Calculated properties

r²SCAN run on θ-Al2Cu finished: lowest zone-center optical phonon frequency (negative if imaginary) = 148.1 1/cm
PBEsol run on cubic Mo1 Nb2 Ru1 (No. 225) finished: bulk modulus B0 = 249 GPa
mBEEF run on Pb3Ge5 (Amm2) finished: average DOS within approximately ±0.2 eV of the Fermi level = 0.173 states/eV per atom
r²SCAN+D3(BJ) run on rhombohedral F2 I1 La1 (No. 166) finished: lowest zone-center optical phonon frequency (negative if imaginary) = 39.85 1/cm
optPBE-vdW run on rhombohedral ordered Cs0.5K0.5NbO3 (No. 160) (remark: doubtful) finished: direction-averaged hole mass mh (harmonic mean) = 2.001 mₑ
sX-LDA run on trigonal Be3 Hg2 S6 Zn1 (No. 156) finished: calculated VBM–CBM gap = 0.98 eV
PBEsol run on monoclinic Al6 As4 In1 Sb3 (No. 12) finished: average volume per atom = 20.8 Å³/atom
PET-OMat-S (machine-learned potential) run on tetragonal Cu4 Ti3 (No. 139), +2% (001) biaxial strain, out-of-plane dimension fixed finished: lowest zone-center optical phonon frequency (negative if imaginary) = 105.8 1/cm
r²SCAN run on Ca4BiS2Br (I4/mmm) finished: calculated VBM–CBM gap = 1.47 eV
r²SCAN run on tetragonal Ag2 Ga2 Sr1 (No. 139) (remark: without LO-TO splitting) finished: highest Γ-point phonon frequency = 195 1/cm
MACE-MPA-0 (machine-learned potential) run on Sc2HfInC (P4/mmm), +1% uniaxial strain along [110] finished: average volume per atom = 18.7 Å³/atom
PBEsol run on trigonal Al7 Zn2 (No. 162) finished: average volume per atom = 15.8 Å³/atom
r²SCAN run on Ca7MgSeSTe6 (Pm) finished: average distance between Mg and its 4 nearest neighbours = 2.727 Å, average distance between Ca and its 4 nearest neighbours = 3.055 Å
r²SCAN run on tetragonal Ag1 In3 P2 Te2 (No. 115) (remark: doubtful) finished: direction-averaged hole mass mh (harmonic mean) = 0.123 mₑ
PBEsol run on δ-TaNO (remark: without LO-TO splitting) finished: highest Γ-point phonon frequency = 779 1/cm [experiment: TaNO (P21/c): highest zone-centre phonon = 835 cm⁻¹ (powder, Raman at ambient conditions)]
r²SCAN+rVV10 run on Mo2ReSSe5 (Cm) finished: average DOS within approximately ±0.2 eV of the Fermi level = 0.506 states/eV per atom